First-principles data

hexagonal Nb3Ta2HfN6 (space group P-6m2, No. 187), zirconium-on-tantalum substitution, 1/8 substitution by r2SCAN → unit-cell parameter a 2.996 angstrom, c 16.71 angstrom, average distance from the dopant site to its 6 nearest neighbors 2.251 angstrom, change in cell volume per atom 0.491 %
tetragonal ZnLa4Mg (space group P4/mmm, No. 123), tin-on-magnesium substitution, 1/4 substitution by r2SCAN → unit-cell parameter a 3.907 angstrom, c 12.43 angstrom, average distance from the dopant site to its 8 nearest neighbors 3.394 angstrom, change in cell volume per atom 0.092 %
Hg3Se2Te (space group Pmm2), In substituting for Hg (site 4 of 4), 1 in 12 by r2SCAN → unit-cell parameter a 4.492 angstrom, lattice parameter b 13.50 angstrom, c 6.297 angstrom, average distance from the dopant site to its 4 nearest neighbors 2.659 angstrom, change in cell volume per atom 1.098 %
orthorhombic FeB (space group Cmcm, No. 63) by r2SCAN → unit-cell parameter a 2.905 angstrom, lattice parameter b 7.591 angstrom, c 2.922 angstrom [lab value: a = 2.951, b = 7.564, c = 2.953 Å (powder, X-ray diffraction, on the paper's own axes)]